Simulation summary

| compound | symmetry | system | method | result | experiment |
|---|---|---|---|---|---|
| CaPd3Ge2 | P63/mmc | neutral Pd vacancy (7-fold site), 36-atom cell | MVS | electronic density of states near the Fermi level (within about 0.4 eV) 0.427 states/eV per atom | - |
| Mo$_2$SeS$_3$ | #6 | atomically thin sheet, 2L | DFT (LDA) | calculated band gap E$_g$ 1.16 eV | Mo2SeS3 (alloy, P63/mmc): optical gap 1.79 eV (1 layer, photoluminescence) |